rhombohedral Cd7S5Se2 [R3m], neutral cadmium monovacancy (V_Cd) (site 4 of 7), 42-atom supercell, elemental reference states; DFT (PBE); defect formation energy 4.0 eV
trigonal ordered W0.75Mo0.25SeTe [P3m1], neutral tungsten monovacancy (V_W) (next to 6 Se), 36-atom supercell, elemental reference states; rev-vdW-DF2; defect formation energy 4.4 eV
tetragonal ordered Sn0.75Si0.25 [P-4m2]; DFT (PBE); density 4.993 g/cm³; mean distance to the nearest neighbour 2.711 Å; mean distance from Si to its 4 nearest neighbours 2.672 Å; mean distance from Sn to its 4 nearest neighbours 2.776 Å
trigonal PdNi(10-10) surface [P-3m1], 6.9 Å slab; DFT (LDA); net moment 0.5 μB/atom
InGaMgO4 [R3m], (11-20) surface, 8.4 Å film; DFT (PBE) (remark: doubtful: it includes the strain energy of another functional's geometry); surface energy 1.2 J/m2
monoclinic ordered Hf0.5Ti0.5Si2 [P21/m], neutral silicon monovacancy (V_Si) (site 2 of 4), 24-atom supercell, elemental reference states; MACE-MPA-0 (machine-learned potential); defect formation energy 1.8 eV
tetragonal CoNiAl2(110) surface [P4/mmm], 8.0 Å slab; DFT (PBEsol); surface energy 2.0 J/m2
trigonal Ni3AgAl6 [P-3m1]; DFT (PBEsol); energy of formation -0.5 eV/atom
trigonal ordered MoSe1.5Te0.5 [P3m1]; HSE06@PBE; computed widest gap near the Fermi level 1.045 eV; computed gap between filled and empty levels 1.045 eV; vs lab value: MoSe1.5Te0.5 (alloy, P63/mmc): optical gap = 1.42 eV (1 layer, photoluminescence peak)
rock-salt silver chloride(110) surface, 21.2 Å slab; DFT (PBEsol); surface energy 0.4 J/m2
orthorhombic HInO2 [Pmn21]; DFT (PBEsol); energy of formation -1.5 eV/atom
L11 NiCu(11-20) surface [R-3m], 7.4 Å slab; LDA (VWN); density of states within about 0.2 eV of the Fermi level 1.057 states/eV per atom; spin polarisation near the Fermi level -53.24 %; largest spin moment on one atom 0.474 μB
monoclinic Ba2As2Se5 [P21], neutral arsenic monovacancy (V_As) (site 4 of 4), cell size N_atoms = 36; DFT (PBE); net spin moment of the cell 1.003 μB; largest spin moment on one atom 0.205 μB
K2NiF4-type Sr2VO4(001) surface, 18.8 Å slab; r²SCAN+rVV10; net moment 0.1 μB/atom
SnSSe [P21/m], sheet, 1 layer; PBE+D3(BJ) (remark: doubtful); mean electron mass 0.34 m_e
wurtzite ZnS [P63mc], Se substituting for S, 1 in 18; PBEsol+D3(BJ); computed widest gap near the Fermi level 2.138 eV; computed gap between filled and empty levels 2.138 eV; vs lab value: undoped ZnS (2H, P63mc): band gap = 3.91 eV (2 K, gap at Gamma)